DFT results

Calculations on MnCoSn$_2$ [Fm$\bar{3}$m, #225] with LDA (remark: not the ground state) yield a density of states within about 0.2 eV of the Fermi level of 1.572 states/eV per atom, a mean Fermi velocity of 2.083 10⁵ m/s, a spin polarisation near the Fermi level of -43.03 % and a largest spin moment on one atom of 2.288 μB.
Calculations on PtPdSi$_2$ [Pmn2$_1$, #31] (+1% (010) biaxial strain) with PET-OMAD-S (machine-learned potential) yield an energy relative to the unstrained cell of 2.032 meV/atom and a mean in-plane stress, positive in tension of 2.180 GPa.
Calculations on MgSnSe2 [P4mm] with LDA (remark: doubtful; without LO-TO splitting) yield a highest zone-center phonon frequency of 266 cm⁻¹.
Calculations on Y$_2$CO [R$\bar{3}$m, #166] with LDA (remark: doubtful) yield a density of states within about 0.2 eV of the Fermi level of 0.134 states/eV per atom.
With GFN1-xTB (tight binding), we obtain for a two-dimensional structure of TaWMo$_2$Se$_8$ a density of states within about 0.2 eV of the Fermi level of 0.443 states/eV per atom.
With PBE, we obtain for TiVCSn [P3m1, #156] (with the lattice vectors of GaVCSn) a density of states within about 0.2 eV of the Fermi level of 0.907 states/eV per atom and a mean Fermi velocity of 1.897 10⁵ m/s.
With PBE, we obtain for Pt$_3$PdSi$_4$ [Pmc2$_1$, #26] (-1% uniaxial strain parallel to [100]) a density of states within about 0.4 eV of the Fermi level of 0.253 states/eV per atom.
Calculations on a sheet of Bi2Te2Se with PBE0@PBE yield a theoretical smallest direct gap of 2.258 eV.
With HSE06@PBE, we obtain for ordered GaTe$_{0.5}$Se$_{0.5}$ [P3m1, #156] (P3m1-type order, 10% pairs of dissimilar atoms) a theoretical band gap of 0.91 eV. In experiments on GaTe0.5Se0.5 (alloy, monoclinic, C2/m), the band gap is 1.8 eV (nanostructure, photoluminescence).
Calculations on Au3Cd [Pm-3m] with PET-OMat-S (machine-learned potential) yield a formation energy of -0.14 eV per atom.
Calculations on HgVAl4Se8 [F-43m] with PBEsol yield a density of 5.320 g/cm³, a mean distance to the nearest neighbour of 2.528 Å, a lattice constant a of 10.74 Å and a mean distance from the V site to its 4 nearest neighbours of 2.487 Å.
With LDA, we obtain for CuSbH$_4$ [Cmmm, #65] a formation energy of 0.35 eV per atom.